Task: estimate the PBEsol+D3(BJ)-ATM result for TiReS4 [P-6m2].
Answer: ΔE_f -0.9 eV atom⁻¹

Task: estimate the PW91 result for TiO2 (titanium(IV) oxide) [P3221] (remark: without LO-TO splitting).
Answer: highest Γ-point phonon frequency 967 cm-1
Experimentally, TiO2 (rutile, P42/mnm) has a highest zone-centre phonon of 826 cm⁻¹ (Raman-active B2g mode).

Q: What does GGA-PBE give for TmVMn4Fe7 [Imm2]?
A: The a-axis lattice constant is 4.603 Å, the unit-cell parameter b is 8.339 Å and the c-axis length is 8.374 Å.

Task: estimate the PET-MAD-S 1.6 (machine-learned potential) result for LaZr3Si4 [Pm].
Answer: G_VRH 69.72 GPa, Young's modulus (Voigt–Reuss–Hill average) 172.0 GPa, VRH Poisson's ratio 0.234, polycrystalline P-wave velocity 5.992 km s⁻¹, polycrystalline transverse sound velocity 3.532 km s⁻¹ and Θ_D (elastic) 433.0 K

Q: What does rSCAN give for Mn5Cu3 [I4/mmm] (remark: not the ground state)?
A: The electronic density of states near the Fermi level (within about 0.2 eV) is 0.587 states/eV per atom, the spin polarization near E_F is -33.77 % and the largest local magnetic moment (spin contribution) is 3.506 μB.

Task: estimate the GFN1-xTB (tight binding) result for GeSi3C6 [R3m] (at 0.5 GPa).
Answer: electronic density of states near the Fermi level (within about 0.2 eV) 0.162 states/eV per atom

Task: estimate the GGA-PBE result for alpha-Ta5Si3 [I4/mcm] (started as I4/mcm) (remark: doubtful: it includes the strain energy of another functional's geometry).
Answer: relative energy E_rel (reference: Fmmm structure) 2.51 meV per atom

Q: What does GGA-PBEsol give for AlCu [R-3m] (-2% biaxial strain in the (0001) plane)?
A: The a-axis lattice constant is 2.693 Å, the c-axis length is 12.33 Å, the volumetric mass density is 5.822 g cm⁻³, the avg. NN distance r_NN is 2.577 Å, the shortest Al nearest-neighbour distance is 2.577 Å and the maximum first-shell Al–neighbour separation r_max is 2.693 Å.
As measured, unstrained AlCu (η, C2/m) has a density of 5.31 g/cm³.

Task: estimate the GGA-PBEsol result for HgZnS2 [Cm].
Answer: calculated energy gap 0.4 eV

Q: What does LDA give for CuGeAs [F-43m]?
A: The volumetric mass density is 6.957 g cm⁻³, the avg. NN distance r_NN is 2.539 Å, the a-axis lattice constant is 5.863 Å and the mean bond length between the Cu site and its 8 nearest neighbours is 2.539 Å.

Q: What does GGA-PBEsol give for CsCl-type AlPd (+1.6% axial strain in the [110] direction)?
A: The mean atomic volume is 14 Å³ per atom.

Q: What does WC give for TiN (titanium(III) nitride) (at 9 GPa)?
A: The calculated energy gap is 0.0 eV.
When TiN (rock-salt (B1), Fm-3m) at ambient pressure is measured, the band gap is 0 eV (a metal, no gap).

Q: What does GGA-PBEsol give for CdS (cadmium monosulfide) [P63mc] (-0.75% axial strain in the [0001] direction)?
A: The strain energy is 0.356 meV per atom and the uniaxial stress (+ tensile, − compressive) is -0.512 GPa.

Q: What does vdW-DF-cx give for WMoP2Br2 [P-6m2]?
A: The electronic density of states near the Fermi level (within about 0.2 eV) is 0.990 states/eV per atom.

Q: What does MACE-MPA-0 (machine-learned potential) give for Ga2NP [P3m1] (remark: without LO-TO splitting)?
A: The highest Γ-point phonon frequency is 383 cm-1.

Q: What does WC give for Ba2Sb2O5 [P21/c]?
A: The electron effective mass m* is 0.54 m₀.

Q: What does GGA-PBE give for HfZrW4 [F-43m]?
A: The mean atomic volume is 19 Å³ per atom.

Q: What does EAM (force field) give for CoFePt2Ni4 [Pmmm] (-1.6% equibiaxial strain in (001))?
A: The strain energy is 3.056 meV per atom and the average in-plane normal stress (+ tensile, − compressive) is -2.762 GPa.

Task: estimate the rigid-ion Morse (force field) result for CaZnO2 [P-4m2].
Answer: C44 19.01 GPa, VRH Poisson's ratio 0.428, polycrystalline P-wave velocity 5.103 km s⁻¹, polycrystalline transverse sound velocity 1.813 km s⁻¹ and Θ_D (elastic) 251.1 K

Q: What does GGA-PBEsol give for Ta2VC3 [Immm] (+1.2% equibiaxial strain in (100))?
A: The a-axis lattice constant is 3.061 Å, the unit-cell parameter b is 4.418 Å, the c-axis length is 9.343 Å, the volumetric mass density is 11.80 g cm⁻³, the avg. NN distance r_NN is 2.162 Å and the shortest C nearest-neighbour distance is 2.152 Å.

Q: What does GGA-PBEsol give for a two-dimensional (2D) nanosheet of Ta3NbS8 (isotropic in-plane strain of +1%) (remark: without LO-TO splitting)?
A: The highest Γ-point phonon frequency is 388 cm-1.

Task: estimate the revPBE result for Cu2O [Pn-3m].
Answer: mean atomic volume 14 Å³ per atom
In the lab, it shows a volume of 12.97 Å³/atom (diffraction).

Q: What does PBE+U give for Nd8Co4O17 [C2]?
A: The ΔE_f is -3.0 eV atom⁻¹.

Q: What does GGA-PBEsol give for Nb3V3S8 [Pm] (-1.2% equibiaxial strain in (100))?
A: The electronic density of states near the Fermi level (within about 0.4 eV) is 0.473 states/eV per atom, the strain energy is 3.331 meV per atom and the average in-plane normal stress (+ tensile, − compressive) is -2.475 GPa.

Task: estimate the PBE+U result for PbGeZr2O6 [P4/mmm] (remark: doubtful).
Answer: electron effective mass m* 0.29 m₀

Q: What does GGA-PBE give for GaAl2PAs2 [P3m1] (uniaxial [0001] strain of +1.5%, laterally clamped) (remark: doubtful)?
A: The mean clamped-ion dielectric constant is 10.43 and the static refractive index n(0) averaged over directions is 3.229.

Q: What does TPSS give for HfZrO4 (hafnium zirconate) [I41/a]?
A: The calculated energy gap is 4.4 eV.

Task: estimate the r²SCAN result for LiBPbO4 [I-4].
Answer: softest optical mode frequency at q = 0 (negative if unstable) 165.7 cm-1, mean clamped-ion dielectric constant 4.175, static refractive index n(0) averaged over directions 2.043 and n_e − n_o 0.078

Q: What does PET-MAD-S 1.6 (machine-learned potential) give for orthorhombic barium metatitanate?
A: The mean atomic volume is 13 Å³ per atom.
Measurements on it find a volume of 12.87 Å³/atom (diffraction).

Q: What does WC give for CaZn3S4 [Amm2] (remark: doubtful)?
A: The direction-averaged hole mass m_h (harmonic mean) is 0.520 m₀.

Task: estimate the WC result for L12 Ni3Ge (remark: doubtful).
Answer: electronic density of states near the Fermi level (within about 0.2 eV) 0.498 states/eV per atom

Task: estimate the GGA-PBEsol result for CoV2RuO6 [R3] (-1% equibiaxial strain in (0001)) (remark: doubtful).
Answer: mean atomic volume 9 Å³ per atom